{"compound": "ZnIn₂SSe₃", "space_group": "P1, No. 1", "method": "PET-OMat-S (machine-learned potential)", "compression modulus [GPa]": 30}
{"compound": "chalcopyrite BeSiAs₂", "method": "GGA-PBEsol", "compression modulus [GPa]": 82}
{"compound": "ZrPt₅", "space_group": "Cmmm, No. 65", "method": "GGA-PBEsol", "compression modulus [GPa]": 255}
{"compound": "tetragonal CaWO₄", "method": "GGA-PBEsol", "compression modulus [GPa]": 82, "measured": "bulk modulus 74 GPa (scheelite, powder, ADXRD in diamond-anvil cell)"}
{"compound": "KBaBi", "space_group": "F4̄3m, No. 216", "method": "PET-MAD-S 1.6 (machine-learned potential)", "compression modulus [GPa]": 19}
{"compound": "Al₄Si₄As₃P", "space_group": "Cm, No. 8", "method": "GGA-PBEsol", "compression modulus [GPa]": 80}
{"compound": "TaTiCN", "space_group": "Pmn21", "method": "GGA-PBEsol", "compression modulus [GPa]": 307}
{"compound": "Ga₆Se₅S", "space_group": "P3m1, No. 156", "method": "rVV10", "compression modulus [GPa]": 32}
{"compound": "LiMoOsGa", "space_group": "F4̄3m, No. 216", "method": "GGA-PBEsol", "compression modulus [GPa]": 206}
{"compound": "CsZnBiF₆", "space_group": "P312, No. 149", "method": "PET-MAD-S 1.6 (machine-learned potential)", "compression modulus [GPa]": 29}
{"compound": "TaNb3Ga2B2", "space_group": "Cm", "method": "GGA-PBEsol", "compression modulus [GPa]": 172}
{"compound": "Sc3MoRu2", "space_group": "P4/mmm", "method": "HSE", "compression modulus [GPa]": 139}
{"compound": "SrCuZn₂In", "space_group": "Imm2, No. 44", "method": "MACE-MPA-0 (machine-learned potential)", "compression modulus [GPa]": 47}
{"compound": "InAl₄P₅", "space_group": "I4̄, No. 82", "method": "GGA-PBEsol", "compression modulus [GPa]": 83}
{"compound": "La₆As₂SbBiP₂", "space_group": "C2/m, No. 12", "method": "GGA-PBEsol", "compression modulus [GPa]": 66}
{"compound": "Cs₂AgIrCl₆", "space_group": "Fm3̄m, No. 225", "method": "GGA-PBEsol", "compression modulus [GPa]": 37}